Calculated properties

According to GGA-PBE, Ga5AlN4P2 in Cm has an a of 12.73 Å, a lattice parameter b of 3.423 Å, a length of lattice vector c of 8.170 Å, a density ρ of 4.790 g/cm^3, an average nearest-neighbor distance of 2.032 Å and a ∠(a, c) of the conventional cell of 106.0 °.
At the GGA-PBEsol level, a sheet of GeSe (-2% biaxial strain in its plane) shows an electron affinity of 3.37 eV.
In the lab, Zr (Im-3m) shows a volume of 23.72 Å³/atom (diffraction). According to EAM (force field), beta-Zr in No. 229 has a volume per atom of 22.6 A^3/atom.
At the GGA-PBEsol level, cubic Pb$_2$LuNbO$_6$ (remark: doubtful) shows an E$_f$ of -2.29 eV atom⁻¹.